Simulation summary

According to HSE06, LiTlPbO4 (Imma) has a computed band gap of 1.97 eV.
At the DD-RSH-CAM with spin-orbit coupling level, Si2O3Se (Ima2) shows a computed band gap of 7.11 eV.
According to HSE06, Hg2As3P (P2_1) has a computed band gap of 1.10 eV.
At the r2SCAN level, Na8Li(CN2)3(N3)3 (Pm-3m) shows a computed band gap of 3.36 eV.
According to HSE06, Pt5AgP (P4/mmm) has a computed band gap of 0.00 eV.
At the DD-r2SCANH with spin-orbit coupling level, CaGaAl3ON4 (R3m) shows a computed band gap of 5.37 eV.
At the PBEsol level, Li2Pd2H5 (P4/mmm) shows a computed band gap of 0.00 eV.
At the HSE06 level, InGaAsP (R3m) shows a computed band gap of 0.71 eV.
At the r2SCAN0 level, Ge2Si5As5 (P2/m) shows a computed band gap of 2.57 eV.
At the evGW0 level, AlGePN4 (I2_12_12_1) shows a computed band gap of 5.32 eV.
At the HSE06 level, GaAlO3 (Pna2_1) shows a computed band gap of 5.27 eV. When GaAlO3 (alloy, R-3c) is measured, the band gap is 6.45 eV (film, XPS energy-loss onset).
At the r2SCANh level, MgVSiO4 (Imma) shows a computed band gap of 3.69 eV.
According to HSE06, gadolinium zirconate pyrochlore has a computed band gap of 4.60 eV.
At the r2SCAN+rVV10 level, wurtzite-derived Zn2PN3 shows a computed band gap of 3.13 eV. Experimentally, it has a band gap of 4.2 eV (powder, N K-edge X-ray emission and absorption spectroscopy).
At the DD-r2SCANH with spin-orbit coupling level, zinc-blende silver(I) iodide shows a computed band gap of 2.93 eV. In experiments on it, the band gap is 2.8 eV (zincblende).
At the HSE06 level, LiGe3N4 (Pbca) shows a computed band gap of 4.00 eV.
According to HSE06, SrGa2P2 (R-3m) has a computed band gap of 0.56 eV.
At the HSE06 level, Ga2Al3SeI9 (P1) shows a computed band gap of 4.03 eV.
According to r2SCAN, Hg3Ta4O12 (R3) has a computed band gap of 2.33 eV.
At the HSE06 level, Li2CuVS4 (P222) shows a computed band gap of 2.14 eV.
According to HSE06, Mg18O17(O2) (P-3m1) has a computed band gap of 5.46 eV.
At the HSE06 level, MgMn4S5 (I4/mmm) shows a computed band gap of 3.02 eV.
At the r2SCAN level, TlMnO2 (P-1) shows a computed band gap of 1.41 eV.
According to r2SCAN, Na2Nd2TbTe2Se3 (R3m) (remark: 4f levels left out) has a computed band gap of 0.00 eV.